DFT results

1. rhombohedral GeSe, 2D sheet, thickness of 2 layers: rev-vdW-DF2 calculated lowest direct bandgap 1.438 eV; vs expt.: GeSe (Pnma): smallest direct gap = 1.52 eV (nanostructure, 4 layers, diffuse reflectance)
2. Ga3PAs2 (010) (space group Imm2), 11.8 Å thick film: HSE06@PBE calculated lowest direct bandgap 2.056 eV
3. B3 ZnO (110), 11.5 Å thick film: HSE06@PBE calculated lowest direct bandgap 2.610 eV; vs expt.: bulk ZnO (zinc blende, F-43m): band gap = 3.27 eV
4. K2PtS2 (potassium platinum sulfide) (space group Immm): HSE06@PBE calculated lowest direct bandgap 3.145 eV
5. 3R-MoSSe, 2D sheet, 1-layer slab: r2SCAN+D3(BJ) calculated lowest direct bandgap 1.691 eV
6. MoTeSe (space group C2/m): HSE06@PBE calculated lowest direct bandgap 1.456 eV
7. Bi2InSbTe6 (space group Pm), sheet, 1 layer: PBE+D3(BJ) calculated lowest direct bandgap 0.877 eV
8. ordered Sr0.5Ca0.5H2 (010) (space group Pmc21), 13.9 Å thick film: BLYP+D3(BJ) calculated lowest direct bandgap 3.658 eV
9. ordered In0.5Al0.5As (11-20) (space group P3m1), 6.2 Å thick film: HSEsol calculated lowest direct bandgap 1.918 eV
10. Pt2SSe3 (space group Pm), sheet, 1 layer: r2SCAN+rVV10 calculated lowest direct bandgap 1.826 eV
11. HfSnS4 (hafnium tin sulfide) (space group P21): HSE06@PBE calculated lowest direct bandgap 1.558 eV
12. ordered Sc0.5Al0.5N (space group R-3m): RPBE calculated lowest direct bandgap 2.614 eV